| compound | symmetry | system | theory | remark | result | lab value |
|---|---|---|---|---|---|---|
| NbWS3Se | Pm, monoclinic | - | PBE+D3(BJ) | - | density 6.699 g/cm³; mean distance to the nearest neighbour 2.438 Å; lattice constant a 5.647 Å; lattice constant b 3.261 Å; lattice constant c 12.16 Å; β of the conventional cell 90.10 ° | - |
| Cr4InAuSe8 | F-43m, cubic | - | PBEsol | - | energy of formation -0.43 eV/atom | - |
| PbCdTe2 | P3m1 | - | PBEsol | - | volume 40.1 Å³/atom | - |
| α-disodium disulfide | P-62m, hexagonal | - | LDA | doubtful; without LO-TO splitting | top optical phonon 469 cm-1 | NaS (P63/mmc): highest zone-centre phonon 450 cm⁻¹ (powder, Raman) |
| InGaAlAs3 | P3m1 | - | PBE | - | elastic constant C44 29.38 GPa; Poisson's ratio (Hill average) 0.259; Vickers hardness (empirical estimate) 4.941 GPa; longitudinal speed of sound in a polycrystal 4.618 km/s; transverse speed of sound in a polycrystal 2.634 km/s; elastic Debye temperature 295.7 K | - |
| ZnSnSSe | P3m1, trigonal | - | revPBE | doubtful | hole mass (harmonic mean over directions) 0.603 m_e | - |
| AlYIn2N4 | I-42m, tetragonal | - | PBE | - | density 5.577 g/cm³; mean distance to the nearest neighbour 2.033 Å; lattice constant a 5.027 Å; lattice constant c 9.462 Å; mean distance from the Y site to its 4 nearest neighbours 2.264 Å | - |
| rutile stannic oxide | - | P = 4.5 GPa | SevenNet-l3i5 (machine-learned potential) | - | volume 12.3 Å³/atom | SnO2 (P42/mnm) at ambient pressure: volume 11.92 Å³/atom (diffraction) |
| Pt5PdGeSi5 | Pmm2, orthorhombic | - | MACE-MPA-0 (machine-learned potential) | - | energy of formation -0.54 eV/atom | - |
| cubic perovskite caesium magnesium fluoride | - | - | PBE | without LO-TO splitting | top optical phonon 288 cm-1 | - |
| Si4CGe3 | Amm2, orthorhombic | - | LDA | - | density of states within about 0.2 eV of the Fermi level 0.105 states/eV per atom | - |
| MoReTe4 | P-6m2 | at 4 GPa | rev-vdW-DF2 | - | lattice constant a 3.495 Å; lattice constant c 13.31 Å; density 9.351 g/cm³; mean distance to the nearest neighbour 2.710 Å; shortest distance from Mo to its first shell of neighbours 2.720 Å; longest distance from Mo to its first shell of neighbours 2.720 Å | - |
| ordered Hf0.5Zr0.5H2 | Fd-3m, cubic | - | r2SCAN | - | energy of formation -0.58 eV/atom | - |
| GaAlAsBi | Pmm2 | +2% uniaxial strain along [001], other dimensions held | PBE | - | energy relative to the unstrained cell 2.477 meV/atom; uniaxial stress, positive in tension 1.483 GPa | - |
| ordered Mg0.75Zn0.25O | Pm-3m, cubic | +3.6% shear deformation between [001] and [110] | PBE+D3(BJ) | - | lowest optical phonon at the zone centre (negative if imaginary) 182.9 cm⁻¹ | - |
| NaCl-type copper(II) oxide | - | - | PBEsol | - | density of states at the Fermi level 0.705 states/eV per atom; mean Fermi velocity 4.794 10⁵ m/s | - |
| Fe5Pt3Ni4 | Pm | - | EAM (force field) | - | shear modulus (Hill average) 45.72 GPa; Young's modulus (Hill average) 126.5 GPa; Poisson's ratio (Hill average) 0.383; longitudinal speed of sound in a polycrystal 4.305 km/s; transverse speed of sound in a polycrystal 1.873 km/s; elastic Debye temperature 277.6 K | - |
| Ti2YScO6 | R32, rhombohedral | P = 4.5 GPa | LDA | - | density of states within about 0.2 eV of the Fermi level 0.573 states/eV per atom; spin polarisation near the Fermi level 32.21 %; largest spin moment on one atom 0.461 μB | - |
| ordered Ta0.5Nb0.5N | C2, monoclinic | -2.4% axial strain in the [100] direction | PBE0@PBE | - | calculated band gap 1.75 eV | - |
| InMn3Ti3Sb | Amm2, orthorhombic | +1.6% (001) biaxial strain | PBEsol | doubtful | lattice constant a 4.519 Å; lattice constant b 6.260 Å; lattice constant c 8.889 Å; density 7.198 g/cm³; mean distance to the nearest neighbour 2.531 Å; shortest distance from Ti to its first shell of neighbours 2.419 Å | - |
| BiInSb4Te9 | - | sheet | HSE06@PBE | doubtful | electron affinity 4.40 eV | - |
| defect chalcopyrite cadmium selenogallate | - | +1% (110) biaxial strain | GLLB-SC | - | mean electron mass 0.17 m_e | unstrained CdGa2Se4 (I-4): electron mass 0.14 m_e (single crystal, 13 K, analysis of measured exciton spectra) |
| InGeSbTe4 | I-4m2, tetragonal | constrained to the GaGeSbTe4 lattice | LDA | - | density of states within about 0.2 eV of the Fermi level 0.396 states/eV per atom | - |
| ZrHfAl4C5 | R3m, rhombohedral | - | RPBE | doubtful: it includes the strain energy of another functional's geometry | energy of formation -0.43 eV/atom | - |
| HgCdMgTe3 | P3m1, trigonal | - | r2SCAN | - | shear modulus (Hill average) 13.87 GPa; Young's modulus (Hill average) 37.24 GPa; elastic constant C11 62.72 GPa; elastic constant C12 30.60 GPa; elastic constant C13 26.05 GPa | - |
| Sn2CuCo | P-3m1, trigonal | - | PBE | - | density of states within about 0.2 eV of the Fermi level 0.621 states/eV per atom; mean Fermi velocity 5.562 10⁵ m/s | - |
| Zn6S3Se2Te | P3m1 | - | MACE-MPA-0 (machine-learned potential) | - | bulk modulus 57 GPa | - |
| PbCdSeTe | P3m1, trigonal | - | PBEsol | - | volume 35.3 Å³/atom | - |
| Sn5MgO6 | P4mm, tetragonal | -0.8% (001) biaxial strain | MS2 | - | calculated band gap 0.17 eV | - |
| α-quartz GeO2 | P3221 | - | HSE06 | - | calculated smallest direct gap 5.403 eV | band gap 6.6 eV (hexagonal, quartz type) |
| Al6N5P | Cm | - | SevenNet-0 (machine-learned potential) | without LO-TO splitting | top optical phonon 703 cm-1 | - |
| Ta4Ag2O11 | R-3c, rhombohedral | - | HSE06 | - | calculated smallest direct gap 4.183 eV | band gap 3.9 eV (powder) |